Au$_4$In$_3$Sb (Pmm2, No. 25), Ag at the Au position (AgAu) (next to 2 Au, 3 In and 4 Sb), 1 out of 16 | r2SCAN | substitution energy 0.4 eV
InGa$_4$As$_2$Sb$_3$ (I$\bar{4}$m2, No. 119) | HISS | computed smallest direct gap 0.725 eV | hole mass (harmonic mean over directions) 0.101 m_e
MgCd$_3$SeTe$_3$ (P3m1, No. 156), (11$\bar{2}$0) facet, 11.3 Å thick | r2SCAN+D4 | ionization potential 5.7 eV
wolframite-type ferric vanadate, (001) facet, 7.1 Å thick | PBEsol (remark: not the ground state) | net moment 0.8 μB per atom
Sc6PtSe2 (P-62m), (10-10) surface, 12.9 Å film | PBEsol | density of states within about 0.2 eV of the Fermi level 1.119 states/eV per atom
LiPoO2Br (P21/m), (010) surface, 4.1 Å film | r2SCAN | computed smallest direct gap 3.316 eV
LaZnAl (Pnma, No. 62) | r2SCAN | lattice constant a 7.772 Å | lattice constant b 4.682 Å | lattice constant c 7.596 Å | density 5.557 g/cm³ | mean distance to the nearest neighbour 2.815 Å | shortest distance between two atoms 2.647 Å
LuWO4Cl (P-1) | r2SCAN | computed widest gap near the Fermi level 3.735 eV | computed gap between filled and empty levels 3.735 eV
V12CoPd3 (Fm-3) | PBEsol | energy of formation -0.2 eV per atom
WMnRu$_2$ (Fm$\bar{3}$m, No. 225), Nb at the W position (NbW), 1 out of 8 | r2SCAN | density of states within about 0.4 eV of the Fermi level 0.383 states/eV per atom | spin polarisation near the Fermi level 43.93 % | net spin moment of the cell 37.59 μB | largest spin moment on one atom 3.844 μB
full-Heusler HfPd$_2$Sn, (110) facet, 9.2 Å thick | r2SCAN+SOC | density of states within about 0.2 eV of the Fermi level 0.542 states/eV per atom
Zr2BiAs (P63/mmc), In substituting for Bi, 1 in 8 | r2SCAN | lattice constant a 3.944 Å | lattice constant c 13.70 Å | mean distance from the doped site to its 6 nearest neighbours 3.037 Å | change in volume per atom -0.277 %
UPtGa$_5$ (P4/mmm, No. 123), Al at the Ga position (AlGa) (12-fold site), 20% Al substitution | LDA (remark: not the ground state) | density of states within about 0.4 eV of the Fermi level 1.033 states/eV per atom | spin polarisation near the Fermi level 23.70 % | net spin moment of the cell 0.584 μB | largest spin moment on one atom 0.572 μB
Sn$_4$Ge$_3$Si$_3$ (Imm2, No. 44), As at the Sn position (AsSn) (site 2 of 4), 25% As substitution | BLYP | density of states within about 0.4 eV of the Fermi level 0.223 states/eV per atom
TiNbMo$_2$ (Fm$\bar{3}$m, No. 225), neutral Ti-on-Nb antisite defect (TiNb), 32-site supercell | r2SCAN | density of states within about 0.4 eV of the Fermi level 1.187 states/eV per atom
TiIrGe (P-6m2), (11-20) surface, 4.2 Å film | optB88-vdW | work function 4.4 eV
Sc$_2$Zr$_2$N$_3$, (001)-oriented film, ~11 Å thick, indexed on the ordered crystal's axes | HSE06 | density of states within about 0.2 eV of the Fermi level 0.384 states/eV per atom
SrSn$_2$Te$_3$ (P$\bar{3}$m1, No. 164), (11$\bar{2}$0) facet, 6.8 Å thick | HSE06 | surface energy 0.5 J/m²
ZnNbF$_6$ (P312, No. 149), neutral missing F atom (VF), 24-site supercell | r2SCAN | mean outward shift of the defect site's first shell of neighbours -0.593 Å | largest shift of a host atom 1.112 Å
rock-salt zinc(II) selenide | MACE-MPA-0 (machine-learned potential) | volume 19 Å³ per atom [expt.: ZnSe (F-43m): volume 22.55 Å³/atom (diffraction)]
hexagonal nickel nitride, neutral N self-interstitial (N$_\text{i}$), 24-atom cell, N-rich growth conditions | HSE06 (remark: doubtful: it includes the strain energy of another functional's geometry) | defect formation energy 1.5 eV
Ti$_3$InAl$_2$ (P4/mmm, No. 123) | PET-MAD-S 1.6 (machine-learned potential) | lowest optical phonon at the zone centre (negative if imaginary) 94.44 cm⁻¹
In$_5$Ga$_3$As$_3$Sb$_5$ (Cm, No. 8), neutral missing As atom (VAs) (site 3 of 3), 32-site supercell | HSE06 | computed gap between filled and empty levels 0.000 eV
Ti$_4$Ta$_4$C$_7$N (Fdd2, No. 43), far configuration | PBEsol (remark: doubtful) | interaction energy of the pair (negative for attraction) 0.107 eV